According to SOGGA, MoCl₆ (P-31m, #162) (at p = 0.5 GPa) has a computed E_g of 1.01 eV.

At the DFT-PBEsol level, Hf₂AlSi₂ (Immm, #71) (+0.8% (010) biaxial strain) shows a density of electronic states g(E) within roughly 0.2 eV on either side of the Fermi level of 0.408 states/eV per atom, a strain energy of 1.695 meV/atom and a ⟨σ_∥⟩ (tension positive) of 2.044 GPa.

According to MS2, SrHfNbVO₈ (Cm, #8) (remark: doubtful: it includes the strain energy of another functional's geometry) has a formation enthalpy of -2.89 eV per atom.

At the SevenNet-0 (machine-learned potential) level, MoNi₄ (I4/m, #87) shows a cell volume per atom of 11.7 Å^3/atom. When it is measured, the volume is 11.66 Å³/atom (diffraction).

At the DFT-PBEsol level, HfTa₅C₆ (P-3m1, #164) shows a lowest zone-centre optic mode frequency (negative when imaginary) of 81.93 cm^-1, a basal-plane resistivity due to electron-phonon scattering at 300 K of 19.27 uOhm cm, a ρ_ph(300 K) along c of 22.46 uOhm cm, an electron-phonon mass enhancement parameter λ of 0.671 and a mean free path l_e of conduction electrons at 300 K of 4.950 nm.

At the DFT-PBEsol level, 4H-carborundum (relaxed from P63mc) shows a single-crystal elastic constant C33 of 545.8 GPa, a single-crystal elastic constant C44 of 157.0 GPa, a VRH Poisson's ratio of 0.172, a Vickers hardness predicted by an empirical model of 28.09 GPa, an aggregate compressional wave velocity V_P of 12.09 km/s and a speed of sound (shear waves, polycrystal) of 7.606 km/s. As measured, it has a C33 of 565 GPa (hexagonal (4H, 6H), single crystal, one value given for both 4H and 6H), a C44 of 169 GPa (hexagonal (4H, 6H), single crystal, one value given for both 4H and 6H), a Poisson's ratio of 0.14 (4H, single crystal, 298 K), a Knoop hardness of 23.98 GPa (4-layer polytype, ceramic, 300 g load, mixed 4H/6H, powder with 1.69 wt% O) and a longitudinal speed of sound of 13.5 km/s (4H). As measured, SiC (phase not stated) has a transverse speed of sound of 7.3 km/s.

At the PET-OMAD-S (machine-learned potential) level, CdZn₃SeS₂Te (Cm, #8) shows a cell volume per atom of 23.4 Å^3/atom.

According to DFT-r2SCAN, KH₂N (P2₁/m, #11) has a computed direct band gap of 2.778 eV.

At the rev-vdW-DF2 level, Sc₅FePo₆ (P-31m, #162) (remark: not the ground state) shows a total magnetic moment per atom of 0.25 μB per atom.

At the DFT-PBEsol level, Li₂ZnSnSTe₃ (Cm, #8) shows an electron band mass of 0.22 m_e.

According to DFT-HSE06, Ruddlesden–Popper Sr3Ti2O7 (I4/mmm) (+1.6% biaxial strain in the (001) plane) has a computed direct band gap of 3.677 eV.

According to DFT-HSE06, LiAg4Br5 (I4/m) has a cell volume per atom of 24.2 Å^3/atom.